First-principles data

Crystal  Symmetry  System  Method  Result  measured
EuSiCO  P3m1  -  r²SCAN  theoretical band gap Eg 0.00 eV  -
In2Mn2O7  Fd-3m  non-spin-polarized  GGA-PBEsol  theoretical band gap Eg 0.00 eV  -
Cd2ZnTe3  P3m1  -3.6% biaxial strain in the (0001) plane  GW (G0W0@PBE)  theoretical minimum direct band gap 1.113 eV  -
Mg2SiGeO6  R3  -  GW (G0W0@PBE)  theoretical minimum direct band gap 7.745 eV  -
Sb2Te3  R-3m  under uniaxial strain of +0.75% in the [11-20] direction  PET-OMAD-S+D3(BJ) (machine-learned potential)  wavenumber of the lowest-lying optical phonon at the Brillouin zone centre (negative if imaginary) 57.68 cm-1  -
ferruccite (NaBF4)  -  (001) in-plane biaxial strain of +1%  GGA-PBE  longest B bond length in the first coordination shell 1.421 Å; εzz (z normal to the (001) plane) -0.307 %  -
Pb2SnHfO6  P4/mmm  -  r2SCAN+rVV10  theoretical minimum direct band gap 2.931 eV  -
B2 ZrOs  -  -  WC  V/N 17.2 A^3/atom  volume 17.37 Å³/atom (diffraction)